First-principles data

Hg6SSe5 (No. 8) was studied in DFT-HSE06, where its computed gap between filled and empty levels equals 0.106 eV.
Within DFT (LDA), YMn3Al2Ga2O12 (No. 12) (remark: not the ground state) is found to have a computed band gap of 2.03 eV.
A (11-20)-oriented surface of BaMgCu2 (No. 166) (4.5 Å film) was studied in TM, where its computed band gap equals 0.00 eV.
The point defect Pt_Nb (site 1 of 2) in triclinic BiNbO4 (1 in 4) was studied in BEEF-vdW (remark: doubtful: it includes the strain energy of another functional's geometry), where its substitution energy equals 9.05 eV.
Within DFT-PBEsol, a (100)-oriented surface of HfTi2Si2 (No. 127) (6.9 Å film) is found to have a work function of 4.00 eV.
Within DFT-HSE06, a (100)-oriented surface of ordered ZrIn0.5Al0.5 (No. 119) (10.4 Å film) is found to have a work function of 3.79 eV.
Within DFT (LDA), Sb substituting for P (site 3 of 4) in AlB3P4 (R3m) (1 in 16) (remark: doubtful: it includes the strain energy of another functional's geometry) is found to have a substitution energy of 1.97 eV.
The point defect Ni_Mn⁰ in MnNi6Zn (No. 123) (32-atom cell) was studied in DFT-PBEsol, where its density of states within about 0.4 eV of the Fermi level equals 1.193 states/eV per atom, its spin polarisation near the Fermi level equals -20.69 %, its net spin moment of the cell equals 19.95 μB and its largest spin moment on one atom equals 2.965 μB.
A (10-10)-oriented surface of Ti6Bi2P (No. 189) (18.8 Å film) was studied in DFT-PBEsol, where its work function equals 4.00 eV.
Within DFT-r2SCAN, the (10-10) surface of FeNi2 (P-62m) (17.6 Å film) is found to have a density of states within about 0.2 eV of the Fermi level of 0.900 states/eV per atom, a spin polarisation near the Fermi level of -68.40 % and a largest spin moment on one atom of 3.089 μB.
Within HISS, a (11-20)-oriented surface of CoNiCu2 (No. 187) (4.9 Å film) (remark: doubtful: the cells may be in different spin or electronic states, so their differences needn't come from the stated change) is found to have a density of states within about 0.2 eV of the Fermi level of 0.330 states/eV per atom, a spin polarisation near the Fermi level of -6.49 % and a largest spin moment on one atom of 1.966 μB.
Within r2SCAN+SOC, the point defect Ag_Pt (site 1 of 3) in Ba2Pt4Ga3Sb (No. 21) (1 in 12) (remark: doubtful: it includes the strain energy of another functional's geometry) is found to have a substitution energy of 1.00 eV.
CaAu2GeS2Se2 (C2) was studied in TM, where its electron effective mass equals 0.33 electron masses.
Within DFT-PBEsol, a thin film exposing the (110) face of VO2 (about 13 Å thick, with Se for the outermost O) is found to have a computed band gap of 0.00 eV.
Within DFT-HSE06, the point defect Co_Ta in β-TaNO (No. 14) (1 in 8) is found to have a computed widest gap near the Fermi level of 1.692 eV and a computed gap between filled and empty levels of 1.692 eV. In the lab, undoped TaNO (P21/c) shows an optical gap of 2.4 eV (at an unstated temperature, by diffuse reflectance).
The point defect Hf_Zr in ZrTi4Co (No. 123) (1 in 4) was studied in DFT-r2SCAN, where its density of states within about 0.4 eV of the Fermi level equals 1.068 states/eV per atom, its spin polarisation near the Fermi level equals 2.09 %, its net spin moment of the cell equals 1.514 μB and its largest spin moment on one atom equals 1.205 μB.
Within DFT-r2SCAN, a neutral Ti interstitial in Ti3InS6 (R-3) (40-atom cell) is found to have a density of states within about 0.4 eV of the Fermi level of 0.458 states/eV per atom.
Within MS1, the point defect N_O (site 5 of 8) in Mg2Sc3GaO8 (No. 8) (1 in 16) is found to have a net spin moment of the cell of 1 μB and a largest spin moment on one atom of 0.535 μB.
A (0001)-oriented surface of MgMn2F6 (No. 148) (5.1 Å film) was studied in r2SCAN+rVV10, where its magnetic moment equals 1.11 μB per atom.
The point defect Pt_Nb in trigonal LiNbO3 (1 in 8) was studied in DFT (LDA) (remark: doubtful: it includes the strain energy of another functional's geometry), where its substitution energy equals 9.21 eV.
Ca2TiSiSe2O12 (C2) was studied in DFT-HSE06, where its mean distance from Ti to its 6 nearest neighbours equals 1.938 Å and its mean distance from Si to its 6 nearest neighbours equals 1.788 Å.
Within DFT-r2SCAN, a (001)-oriented surface of Fe2Pt2Ni5 (No. 12) (6.2 Å film) is found to have a magnetic moment of 1.20 μB per atom.
Within PET-MAD-S 1.6 (machine-learned potential), the point defect Hf_Ti in TiRhCuSn (No. 216) (1 in 8) is found to have a substitution energy of -0.20 eV.
Within DFT-r2SCAN, the point defect Ag_Co⁰ in Sc5Co2Ag (No. 69) (32-atom cell) is found to have a mean outward shift of the defect site's first shell of neighbours of 0.123 Å and a largest shift of a host atom of 0.222 Å.